Calculated properties

Within DFT-r2SCAN, ScWO4 (Cmmm) (on the lattice of DyWO4) is found to have a lowest q = 0 optical phonon frequency ν_opt (minus sign if imaginary) of -107.8 cm-1.
B5P2AsBiSb (P1) was studied in DFT-HSE06 (remark: doubtful: it includes the strain energy of another functional's geometry), where its excess enthalpy over a mechanical mixture of C2 B₅P₂AsSb₂ and C2 B₅P₂AsBi₂ equals 0.597 meV per atom.
ScSn (Cmcm) was studied in DFT-r2SCAN, where its theoretical density equals 5.724 g cm⁻³, its avg. NN distance rNN equals 2.935 Å, its length of lattice vector a equals 4.245 Å, its b-axis lattice constant equals 10.82 Å, its cell parameter along the c axis equals 4.132 Å and its average distance from the Sn site to its 2 nearest neighbors equals 2.958 Å.
Within DFT-PBEsol, Pd₃In (Pm3̄m) (remark: without LO-TO splitting) is found to have a maximum zone-center phonon frequency (no LO-TO splitting) of 205 cm-1.
Within DFT-r2SCAN, Ti₂VAlC₂ (P3m1) (in the unit cell of Ti₂NbAlC₂) is found to have an avg. NN distance rNN of 2.236 Å and a mean first-shell distance at the V site of 2.122 Å.
Experimentally, Sb2Se3 (orthorhombic, Pnma) has a = 11.775, b = 3.975, c = 11.626 Å (300 K, Pnma setting, powder XRD, on the paper's own axes). Experimentally, unstrained Sb2Se3 (Pnma) has a density of 5.81 g/cm³ (300 K). Within HSE06+D3, orthorhombic antimony selenide (Pnma) ((010) biaxial strain, ε = -3%) is found to have a length of lattice vector a of 11.70 Å, a b-axis lattice constant of 4.017 Å, a cell parameter along the c axis of 11.21 Å, a theoretical density of 6.061 g cm⁻³, an avg. NN distance rNN of 2.635 Å and a shortest Se–neighbor distance in the first coordination shell of 2.588 Å.
Within vdW-DF2, In₂GaTe₃ (P3̄m1) is found to have a mean atomic volume of 34 Å³ per atom.
Within rMGGAC, Co3N (P6322) (+1.5% uniaxial strain along [0001]) is found to have a D(E) averaged from about 0.2 eV below to about 0.2 eV above EF of 0.855 states/eV per atom, a spin polarization near EF of -72.87 % and a maximum local spin moment of 1.390 Bohr magnetons.
MgIr2 (Fd-3m) was studied in MACE-MPA-0 (machine-learned potential), where its ΔEf equals -0.2 eV atom⁻¹.
Within DFT-r2SCAN, In₂GaAlSb₄ (P4̄m2) is found to have a length of lattice vector a of 4.496 Å, a cell parameter along the c axis of 12.68 Å, a theoretical density of 5.267 g cm⁻³ and an avg. NN distance rNN of 2.720 Å.
Within r2SCAN+D3(BJ), Na₂YScSeS₃ (Pm) (remark: doubtful: it includes the strain energy of another functional's geometry) is found to have a ΔEf of -2.1 eV atom⁻¹.
Experimentally, unstrained GeTe (amorphous) has an optical gap of 0.7 eV (298 K, Tauc gap). GeTe (germanium telluride) (Cmc2₁) (in the unit cell of SiTe) was studied in HSEsol, where its calculated bandgap equals 0.0 eV.
Sr₂Ag₂AsPO₈ (Amm2) was studied in DFT-r2SCAN, where its lowest q = 0 optical phonon frequency ν_opt (minus sign if imaginary) equals 33.55 cm-1, its mean electronic dielectric constant ε∞ equals 3.294 and its orientationally averaged refractive index in the long-wavelength limit equals 1.815.
When Pd3Sn (Pm-3m) is measured, the volume is 15.61 Å³/atom (diffraction). L12 Pd₃Sn (Pm3̄m) was studied in DFT-r2SCAN, where its mean atomic volume equals 16 Å³ per atom.
La₂N (P3̄m1) was studied in SevenNet-l3i5 (machine-learned potential) (remark: doubtful: it relaxed to a cell whose proportions differ from the given one's by over 8%; without LO-TO splitting), where its maximum zone-center phonon frequency (no LO-TO splitting) equals 229 cm-1.
CoPdCu₂In (P3m1) was studied in DFT-PBEsol (remark: not the ground state), where its lowest q = 0 optical phonon frequency ν_opt (minus sign if imaginary) equals 86.62 cm-1.
Measurements on Co2As2O7 (P-1) find a volume of 11.81 Å³/atom (295 K, diffraction). Within DFT-PBEsol, beta-cobalt pyroarsenate (remark: doubtful: it relaxed to a cell whose proportions differ from the given one's by over 8%) is found to have a mean atomic volume of 12 Å³ per atom.
Within DFT-HSE06, Al₂B₃As₃Sb₂ (Imm2) (under 16 GPa) is found to have a calculated bandgap of 0.0 eV.
Within r2SCAN+D3(BJ), trigonal barium disilicide (P3̄m1) ((0001) biaxial strain, ε = +0.75%) is found to have a D(E) averaged from about 0.2 eV below to about 0.2 eV above EF of 0.316 states/eV per atom, an average vF of 5.858 10⁵ m/s, a strain energy of 1.283 meV per atom and an average in-plane normal stress (+ tensile, − compressive) of 1.003 GPa.
In₂GeS (I4̄2d) was studied in DFT-r2SCAN, where its max. Γ phonon freq. (computed cell) equals 245.2 cm-1.
Within mBEEF, AgMnO₂ (C2/m) ((100) biaxial strain, ε = +1%) (remark: not the ground state) is found to have a maximum local spin moment of 3.756 Bohr magnetons.
As measured, Bi2O3 (P21/c) has a static permittivity of 18.2 (298 K, at 2 MHz). Within DFT-r2SCAN, Bi₂O₃ (bismuth oxide) (P4̄2₁c) is found to have a low-frequency dielectric constant of 34.
Lu₃GaN (Pm3̄m) was studied in DFT-r2SCAN, where its mean atomic volume equals 19 Å³ per atom.
Co₂N (dicobalt nitride) (Pnnm) was studied in mBEEF, where its calculated bandgap equals 0.0 eV.